Computed values

1. V₂Fe₂Al₂O₉ [P2, No. 3]: PBE+U unit cell dimension a 7.907 Å, b-axis lattice constant 6.106 Å, lattice parameter c 7.999 Å, β angle of the conventional unit cell 90.00 °
2. Hg₄Zn₄S₃Te₅ [P3m1, No. 156]: MACE-MPA-0 (machine-learned potential) volume per atom 29.7 Å^3/atom
3. M-type LuTaO₄ [C2/c, No. 15]: PET-OMat-S (machine-learned potential) (remark: without LO-TO splitting) highest-frequency Γ mode without LO–TO splitting 800 cm-1
4. Hf₂SnSiO₈ [P1̄, No. 2], +1% biaxial strain parallel to (010): PBEsol distance from oxygen to the furthest atom in its first coordination sphere 2.117 Å, out-of-plane strain normal to (010) -0.768 %
5. Na₂LiScF₆ [Fm3̄m, No. 225]: PBE volume per atom 12.9 Å^3/atom
6. cubic GaN: B3LYP computed lowest direct bandgap 3.016 eV; vs measured: band gap = 3.27 eV (zinc-blende, approximate value)
7. SiO₂ [P6₃22, No. 182], +2.4% biaxial strain parallel to (0001): Tersoff (force field) (remark: without LO-TO splitting) highest-frequency Γ mode without LO–TO splitting 1224 cm-1; vs measured: unstrained SiO2 (P42/mnm): highest zone-centre phonon = 966.2 cm⁻¹ (Raman)
8. Ni: PBEsol unit cell dimension a 3.464 Å, ρ_calc 9.382 g cm⁻³, average nearest-neighbor distance 2.449 Å, minimum Ni–neighbor distance d_min 2.449 Å; vs measured: a = 3.524 Å (fcc), density = 8.908 g/cm³ (ccp, 293 K)
9. Y₃GaN₄ [R3̄m, No. 166]: WC enthalpy of formation -1.60 eV per atom
10. InGa₅P₆ [P3m1, No. 156], under +5.4% shear between [11̄00] and [112̄0]: PBEsol direction-averaged hole mass mh (harmonic mean) 0.309 m₀, strain energy 9.204 meV/atom, tangential stress 2.604 GPa
11. Zn4GeSiO8 [I-4]: SevenNet-0 (machine-learned potential) minimum optical phonon frequency ω_min at the Γ point (imaginary modes negative) 93.85 cm-1
12. 2H-MoTe₂ [P6₃/mmc, No. 194]: GW (G0W0@PBE) computed lowest direct bandgap 1.216 eV; vs measured: smallest direct gap = 1.06 eV (roughly, as the A exciton's energy, at an unstated temperature, by spectroscopic ellipsometry, on exfoliated multilayer flakes)
13. ZrWHfC₃ [P3m1, No. 156]: r2SCAN electronic DOS in a window of about ±0.2 eV centered on the Fermi energy 0.227 states/eV per atom
14. Ti₃O₅ [C2/m, No. 12], +0.5% biaxial strain parallel to (100): PBEsol volume per atom 10.7 Å^3/atom; vs measured: unstrained Ti3O5 (C2/m): volume = 10.93 Å³/atom (diffraction)
15. Co2NiCu [Imm2]: r2SCAN electronic DOS in a window of about ±0.2 eV centered on the Fermi energy 0.839 states/eV per atom, Fermi velocity averaged over the Fermi surface 3.267 10⁵ m/s, spin polarization ratio near the Fermi energy -67.66 %, highest spin moment of any atom 1.894 μB
16. willemite-II Si₃N₄, at 16 GPa: PW91 volume per atom 9.3 Å^3/atom; vs measured: Si3N4 (P63/m) at ambient pressure: volume = 10.40 Å³/atom (295 K, diffraction)